DFT results

Hf3V2N5 (Immm) (on the lattice of Hf3Zr2N5) was studied in GGA-PBE (remark: doubtful), where its net magnetic moment μ equals 0.33 μB per atom. AuCuO (Cmme, No. 67) (keeping the AgCuO lattice) was studied in PBE+D3, where its maximum phonon frequency at Γ (simulation cell) equals 617.4 cm-1. Within TPSS, Pb<sub>2</sub>TiSnO<sub>6</sub> (P4mm, No. 99) (remark: doubtful) is found to have an electron effective mass of 0.78 m0. Within HSE06@PBE, a two-dimensional (2D) nanosheet of ordered AlSe<sub>0.5</sub>S<sub>0.5</sub> is found to have a computed minimum direct energy gap of 3.543 eV. Within GW (G0W0 from PBE), LiCaP (P-62m, No. 189) is found to have a computed bandgap energy of 2.52 eV. Within CHGNet 0.3.0 (machine-learned potential), Hf<sub>2</sub>TiNbO<sub>8</sub> (Cm, No. 8) is found to have a minimum optical phonon frequency ω<sub>min</sub> at the Γ point (imaginary modes negative) of 19.25 cm-1. Within GGA-PBEsol, ordered NbSe<sub>0.5</sub>S<sub>0.5</sub> (P-6m2, No. 187) (remark: without LO-TO splitting) is found to have a highest Γ-point phonon frequency of 350 cm-1. β-disodium disulfide (P6<sub>3</sub>/mmc, No. 194) ((0001)-plane biaxial strain: +0.5%) was studied in GGA-PBEsol, where its total energy per atom referenced to zero strain equals 0.083 meV per atom and its mean in-plane stress (negative in compression) equals 0.371 GPa. TiRu<sub>2</sub>Al (Fm-3m, No. 225) (keeping the TiNi<sub>2</sub>Al lattice) was studied in RPBE, where its C<sub>44</sub> equals 125.5 GPa, its ν (Hill average) equals 0.317, its polycrystalline P-wave velocity equals 7.186 km s⁻¹, its shear sound speed (polycrystalline) equals 3.717 km s⁻¹ and its θ<sub>D</sub> from the mean sound velocity equals 524.5 K. FePb<sub>2</sub>TaO<sub>6</sub> (C2/m, No. 12) was studied in GGA-PBEsol, where its maximum site-projected spin moment equals 3.989 Bohr magnetons. Experiment gives FePb2TaO6 (alloy, R3m) an ordered moment of 3.08 μB (for Fe, 10 K, neutron powder diffraction). CsI (Fm-3m) (+3% biaxial strain in the (111) plane) was studied in HSE06@PBE, where its computed bandgap energy equals 4.83 eV. In experiments on unstrained CsI (Pm-3m), the band gap is 6.2 eV. Within GGA-PBE, ordered Co<sub>2</sub>Hf<sub>0.5</sub>Zr<sub>0.5</sub>Si<sub>2</sub> (C2/m, No. 12) is found to have a distance from silicon to the closest atom in its first coordination shell of 2.243 Å and a maximum first-shell bond length around silicon of 2.343 Å. CuPt-ordered GaAs<sub>0.5</sub>Sb<sub>0.5</sub> (keeping the Al<sub>2</sub>AsSb lattice) was studied in DFT-LDA (remark: without LO-TO splitting), where its highest Γ-point phonon frequency equals 254 cm-1. Fe<sub>3</sub>Si (triiron silicide) (Fm-3m, No. 225) was studied in MS2, where its computed bandgap energy equals 0.00 eV. When it is measured, the band gap is 0 eV (metallic, no gap). Within r2SCAN+rVV10, Sn4Ge7Si (P3m1) (+1.6% biaxial strain in the (0001) plane) is found to have a computed bandgap energy of 0.00 eV. Within HSE, Li<sub>2</sub>NiMn<sub>3</sub>O<sub>8</sub> (R-3m, No. 166) ((0001)-plane biaxial strain: -0.5%) (remark: not the ground state) is found to have a maximum site-projected spin moment of 2.686 Bohr magnetons. When unstrained LiNi0.5Mn1.5O4 (cation-ordered cubic spinel, P4332) is measured, the ordered moment is 2.8 μB (for Mn, 5 K, neutron powder diffraction). Within r²SCAN, YAlN<sub>2</sub> (P4/mmm, No. 123) is found to have a computed minimum direct energy gap of 0.929 eV. ordered InGa<sub>0.5</sub>Al<sub>0.5</sub>O<sub>3</sub> (P-6m2, No. 187) ((0001)-plane biaxial strain: -0.5%) was studied in GGA-PBEsol, where its lattice parameter a equals 3.277 Å, its c-axis lattice parameter equals 12.04 Å, its ρ<sub>calc</sub> equals 6.264 g cm⁻³, its average nearest-neighbor distance equals 1.962 Å, its distance from indium to the closest atom in its first coordination shell equals 2.179 Å and its maximum first-shell bond length around indium equals 2.180 Å. ordered Ge<sub>0.125</sub>Si<sub>0.875</sub> (P-4m2, No. 115) was studied in DFT-LDA, where its average volume per atom equals 20.2 Å³ per atom. Ni<sub>2</sub>AuSn (Fm-3m, No. 225) was studied in r²SCAN, where its average volume per atom equals 14.4 Å³ per atom. Within TPSS, NbZr<sub>2</sub>N<sub>3</sub> (P-3m1, No. 164) is found to have an average DOS within approximately ±0.2 eV of the Fermi level of 0.381 states/eV per atom. ordered CdTe<sub>0.75</sub>Se<sub>0.25</sub> (P-43m, No. 215) (keeping the Hg<sub>4</sub>Te<sub>3</sub>Se lattice) was studied in GGA-PBEsol, where its hole effective mass (harmonic mean over directions) equals 0.120 m0. A two-dimensional (2D) nanosheet of TiSnSSe<sub>3</sub> (uniaxial strain of +2% parallel to the shortest primitive vector, no Poisson relaxation) was studied in GGA-PBE, where its uniaxial membrane stress (negative in compression) equals 1.210 N/m. anti-K2NiF4-type Ca<sub>4</sub>P<sub>2</sub>O was studied in GGA-PBEsol, where its C<sub>33</sub> equals 129.7 GPa, its C<sub>44</sub> equals 41.15 GPa, its ν (Hill average) equals 0.214, its polycrystalline P-wave velocity equals 6.936 km s⁻¹, its shear sound speed (polycrystalline) equals 4.182 km s⁻¹ and its θ<sub>D</sub> from the mean sound velocity equals 498.3 K. TiTaWAl9 (Fmm2) was studied in GGA-PBE, where its average DOS within approximately ±0.4 eV of the Fermi level equals 0.259 states/eV per atom. Within GGA-PBEsol, Pb<sub>2</sub>GeS<sub>3</sub> (P3m1, No. 156) is found to have a ρ<sub>calc</sub> of 6.923 g cm⁻³, an average nearest-neighbor distance of 2.828 Å, a lattice parameter a of 4.022 Å, a c-axis lattice parameter of 19.97 Å and a mean distance d<sub>avg</sub> of the 6 nearest atoms from the S site of 2.860 Å. orthorhombic perovskite lanthanum scandium oxide was studied in WC (remark: doubtful: it includes the strain energy of another functional's geometry), where its structural energy difference relative to the P2/m form equals -201.8 meV per atom. Within GFN1-xTB (tight binding), InGaAlP3 (P3m1) is found to have a minimum optical phonon frequency ω<sub>min</sub> at the Γ point (imaginary modes negative) of 50.04 cm-1. CaF<sub>2</sub> (calcium difluoride) (Fm-3m, No. 225) (+0.75% axial strain in the [110] direction) was studied in PBE+D3(BJ), where its total energy per atom referenced to zero strain equals 0.155 meV per atom and its σ (uniaxial, tension positive) equals 0.683 GPa. MoSSe (P63mc) (+2.25% biaxial strain in the (0001) plane, other dimensions held) was studied in PBE+D3(BJ), where its minimum optical phonon frequency ω<sub>min</sub> at the Γ point (imaginary modes negative) equals 28.85 cm-1. ilmenite TiFeO<sub>3</sub> (R-3, No. 148) (+3% (0001) biaxial strain, out-of-plane dimension fixed) was studied in GGA-PBE, where its average nearest-neighbor distance equals 1.970 Å, its distance from titanium to the closest atom in its first coordination shell equals 1.931 Å and its maximum first-shell bond length around titanium equals 2.141 Å. Within HSE06@PBE, antifluorite dimagnesium silicide is found to have a computed minimum direct energy gap of 2.591 eV. In the lab, it shows a smallest direct gap of 2.17 eV (roughly, at 77 K, by reflectivity).